Calculated properties

LDA run on Fe (Fm3̄m), under an applied pressure of 2.5 GPa (remark: doubtful) finished: volume = 9.6 Å³/atom [experiment: Fe (Fm-3m) at ambient pressure: volume = 11.58 Å³/atom (diffraction)]
TPSS run on LaGe₂ (I4₁/amd), lattice parameters set to LaSi₂ values finished: density of states within about 0.2 eV of the Fermi level = 0.453 states/eV per atom